Calculations on MoCo2Al in #225 with PBEsol yield a heat of formation of -0.20 eV atom⁻¹. Calculations on KHg2F5 in Immm with HSE06 (remark: doubtful: it includes the strain energy of another functional's geometry) yield a heat of formation of -1.82 eV atom⁻¹. Calculations on Al4N2AsSb in #115 with r2SCAN yield a heat of formation of -0.57 eV atom⁻¹. Calculations on Ta9Ir in #12 with SG4 yield a heat of formation of -0.17 eV atom⁻¹. With HSE06, we obtain for LaCuAl4Ge2 in #166 a heat of formation of -0.42 eV atom⁻¹. Calculations on LaY4LuO9 in #8 with SevenNet-0 (machine-learned potential) yield a heat of formation of -3.52 eV atom⁻¹. Calculations on ordered Sn0.5Si6.5C in #111 with r2SCAN yield a heat of formation of 0.24 eV atom⁻¹. Calculations on PuMn2 in #194 with LDA (remark: doubtful) yield a heat of formation of -0.08 eV atom⁻¹. Calculations on V3MoC4 in #139 with PET-MAD-S 1.6 (machine-learned potential) yield a heat of formation of -0.41 eV atom⁻¹. With LDA, we obtain for Mg2Zn4SeTe5 in P3m1 a heat of formation of -0.55 eV atom⁻¹. With r²SCAN+rVV10, we obtain for FePtF6 in #163 (remark: doubtful: it includes the strain energy of another functional's geometry) a heat of formation of -1.94 eV atom⁻¹. With PBEsol, we obtain for ordered Mg0.2Cd0.2Zn0.6Se in #44 a heat of formation of -0.74 eV atom⁻¹. Calculations on CaPt4In2Sn in R-3m with PBEsol yield a heat of formation of -0.53 eV atom⁻¹. Calculations on Ba2CoAuN2 in #47 with MACE-MPA-0 (machine-learned potential) yield a heat of formation of -0.33 eV atom⁻¹. Calculations on Cs2NaNF6 in #225 with r2SCAN yield a heat of formation of -1.67 eV atom⁻¹. With MACE-MPA-0 (machine-learned potential), we obtain for CoTi2S4 in #12 a heat of formation of -1.15 eV atom⁻¹. Calculations on SnV2S5Te in #156 with MS2 (remark: doubtful: it includes the strain energy of another functional's geometry) yield a heat of formation of -0.54 eV atom⁻¹. Calculations on Y5AuIn4 in #123 with TPSS (remark: doubtful: it includes the strain energy of another functional's geometry) yield a heat of formation of -0.60 eV atom⁻¹. Experimentally, Ni2CuAl (alloy, Pm-3m) has a formation enthalpy of -155.6 kJ/mol (high-temperature direct reaction calorimetry). Calculations on Ni2CuAl in P4/mmm with mBEEF yield a heat of formation of -0.46 eV atom⁻¹. With r²SCAN+rVV10, we obtain for NbTi2SnS8 in #156 a heat of formation of -1.23 eV atom⁻¹. With PBEsol, we obtain for Mg2RuFeO6 in #146 (R3 ordering, 23% unlike pairs) (remark: doubtful) a heat of formation of -1.74 eV atom⁻¹. Calculations on Ba2Cu3P3 in Immm with r2SCAN yield a heat of formation of -0.60 eV atom⁻¹. With r²SCAN+SOC, we obtain for Zr6C3N in #5 (remark: doubtful: it includes the strain energy of another functional's geometry) a heat of formation of -1.08 eV atom⁻¹. Calculations on CrCoFe6 in I4/mmm with r2SCAN (remark: doubtful) yield a heat of formation of 0.01 eV atom⁻¹. Calculations on BaNiPdP4 in #119 with rev-vdW-DF2 (remark: doubtful: it includes the strain energy of another functional's geometry) yield a heat of formation of -0.68 eV atom⁻¹. With MACE-MPA-0 (machine-learned potential), we obtain for Ru4PtNi in Cm (Cm order with 50% unlike pairs) a heat of formation of 0.07 eV atom⁻¹. With r2SCAN, we obtain for Ni2CuAl4 in #12 a heat of formation of -0.27 eV atom⁻¹. Calculations on TaAlGe in #107 with PET-OMat-S (machine-learned potential) yield a heat of formation of -0.10 eV atom⁻¹. With PET-OMat-S (machine-learned potential), we obtain for Cu5SnPb in #123 a heat of formation of 0.16 eV atom⁻¹. With LDA, we obtain for Ag6Pd2Sn3Sb in #25 (remark: doubtful: it includes the strain energy of another functional's geometry) a heat of formation of 0.13 eV atom⁻¹. With PBEsol, we obtain for ordered W0.25Mo0.75S0.5Se1.5 in #156 (remark: doubtful: it includes the strain energy of another functional's geometry) a heat of formation of -0.75 eV atom⁻¹. With RPA@r²SCAN, we obtain for VRu2MoN4 in #156 a heat of formation of 0.03 eV atom⁻¹.